{"compound": "Ni2Sr3O6", "space_group": "C2/m", "method": "r2SCAN+U", "remark": "the magnetic order is undecided", "maximum magnetic moment on an individual atom [μB]": 1.18, "magnetization [T]": 0.16, "unsigned degree of spin polarisation at E_F [%]": 97, "ferromagnetic stabilization energy relative to the lowest competing magnetic order [meV per magnetic atom]": 1}
{"compound": "K2SeBr6 (potassium hexabromoselenate(IV))", "space_group": "Fm-3m", "method": "r²SCAN", "atomic volume [Å3/atom]": 32.2, "measured": "volume 30.91 Å³/atom (diffraction)"}
{"compound": "HgV2O6 (mercury(II) metavanadate)", "space_group": "I4_1", "method": "GGA-PBE", "magnetic moment per atom [μB/atom]": 0.00}
{"compound": "RaPr2W2O10", "space_group": "Ccce", "method": "r²SCAN", "atomic volume [Å3/atom]": 15.6}